First-principles data

Crystal	Symmetry	System	observed	Functional	Remark	Result
TiSn2S2Se4	No. 156	-1% uniaxial strain along [11-20]	-	DFT-LDA	-	volume 22 Å³ per atom
Se	No. 152	-	smallest direct gap 1.95 eV (at an unstated temperature)	PBE+D3(BJ)+SOC	-	computed smallest direct gap 0.370 eV
cadmium telluride (CdTe)	-	+1.5% biaxial strain in the (001) plane, other dimensions held	unstrained CdTe (F-43m): highest zone-centre phonon 141 cm⁻¹ (Raman scattering)	PBEsol+D3	without LO-TO splitting	highest zone-center phonon frequency 142 cm⁻¹
SrFeCO2	No. 123	spins alternating (100) planes	-	GGA-PBE	-	net magnetic moment 0.0 μB per atom
Ba2ScTaO6	P4/mmm	-	-	revPBE	doubtful	hole mass (harmonic mean over directions) 1.624 m_e
SnSSe	C2/m	-	-	HSE06@PBE	-	computed smallest direct gap 1.702 eV
PbCd2S2Se	No. 156	-	-	DFT-LDA	-	hole mass (harmonic mean over directions) 0.591 m_e
chromium aluminum nitride (CrAl2N3)	No. 59	on the lattice of TiAl2N3	-	r2SCAN meta-GGA	-	largest spin moment on one atom 2.842 μB
zinc-blende AlP	-	at 3 GPa	-	GFN1-xTB (tight binding)	-	volume 21 Å³ per atom
Ba2ZnTeO6	No. 225	+1% biaxial strain in the (001) plane	-	GGA-PBEsol	-	density 6.880 g/cm³; mean distance to the nearest neighbour 2.150 Å; shortest distance from O to its first shell of neighbours 1.954 Å; longest distance from O to its first shell of neighbours 2.158 Å; strain normal to the (001) plane -1.188 %
Sc4Se3Te3	No. 5	-	-	GLLB-SC	-	computed smallest direct gap 1.672 eV
cubic CsPbBr3	No. 221	-	-	SCAN	-	formation energy -1.5 eV per atom